DFT results

| formula | space group | system | theory | calculated energy band gap [eV] | experiment |
|---|---|---|---|---|---|
| ordered MoSe1.5Te0.5 | P3m1, no. 156 | (0001) biaxial strain, ε = +0.8% | GLLB-SC | 0.91 | MoSe1.5Te0.5 (alloy, P63/mmc): optical gap 1.42 eV (1 layer, photoluminescence peak) |
| alpha-tin monosulfide | Pnma, no. 62 | - | GW (G₀W₀@PBEsol) | 1.07 | band gap 1.1 eV (herzenbergite, indirect) |
| ZrSSe | P3m1, no. 156 | - | hybrid DFT (HSE06) | 1.09 | ZrSSe (alloy, P-3m1): band gap 1.32 eV (optical absorption) |
| Al2Ga3As4Sb | R3m, no. 160 | (0001) biaxial strain, ε = +2.4% | DFT (LDA) | 0.00 | - |
| CdMg2PAs | P3m1, no. 156 | (0001) biaxial strain, ε = +1.2% | DFT (LDA) | 0.29 | - |
| Al5GaP3As3 | P3m1, no. 156 | - | rSCAN | 1.63 | - |
| Pb4Pt | Ccce, no. 68 | - | DFT (r2SCAN) | 0.00 | Pb4Pt (P4/nbm): band gap 0 eV (a metal, no gap) |
| calomel (mercury(I) chloride) | - | (100) biaxial strain, ε = -1% | HSE06@PBE | 3.28 | unstrained HgCl (I4/mmm): band gap 3.5 eV |
| ZnCdSSe | R3m, no. 160 | - | DFT (PBEsol) | 1.06 | Cd0.5Zn0.5S0.5Se0.5 (wurtzite, P63mc): band gap 2.43 eV (film, 300 K, optical transmission) |
| ordered Sn0.1Si0.9 | Cm, no. 8 | - | DFT (PBE) | 0.37 | - |
| 4H-germanium | - | (10-10) biaxial strain, ε = +1.5% | GFN1-xTB (tight binding) | 0.00 | - |
| Li8PbO6 | R-3 | at 2.5 GPa | LAK | 3.32 | - |
| Sn2Pb6Se3Te5 | Amm2, no. 38 | (001) biaxial strain, ε = +1% | DFT (PBEsol) | 0.00 | - |
| MoS2 | - | sheet, +1% uniaxial strain in its plane, at right angles to a shortest lattice vector | non-SCC DFTB+LJ (tight binding) | 1.19 | - |
| zinc-blende boron phosphide | F-43m, no. 216 | - | r²SCAN+rVV10 | 1.43 | band gap 2.0 eV (298 K) |
| PdCs2I2F4 | C2/m, no. 12 | under uniaxial strain of +1% in the [010] direction | DFT (PBE) | 0.63 | - |